The (001) surface of IrPd2NiGe2 [P-4m2] (19.1 Å film) was studied in r²SCAN+rVV10, where its WF equals 4.8 eV.

Within LDA+SOC, a (001)-oriented rock salt SnTe surface (15.7 Å thick film) is found to have a WF of 4.3 eV. Experimentally, it has a work function of 5.64 eV (rock salt, (001) face, UPS He I).

A (001) film of PdAg2 (about 9 Å thick ({110} on the underlying cubic axes), with Au for the outermost Ag) was studied in DFT (LDA), where its WF equals 5.5 eV.

The (001) surface of rock-salt GeC [Fm-3m] (19.5 Å film) was studied in WC, where its WF equals 4.5 eV.

Within DFT-PBE, the (010) surface of FeNiB2 [Pmn21] (5.2 Å film) is found to have a WF of 4.5 eV.

Within DFT-r2SCAN, the (100) surface of ThNi [Pnma] (13.9 Å film) is found to have a WF of 2.6 eV.

Within DFT-PBE, a (11-20)-oriented anti-CdI2-type Ti2O surface [P-3m1] (7.4 Å thick film) is found to have a WF of 3.2 eV.

a (110)-oriented W surface (8.9 Å thick film) was studied in WC, where its WF equals 4.9 eV. When it is measured, the work function is 5.25 eV ((110) face, clean surface).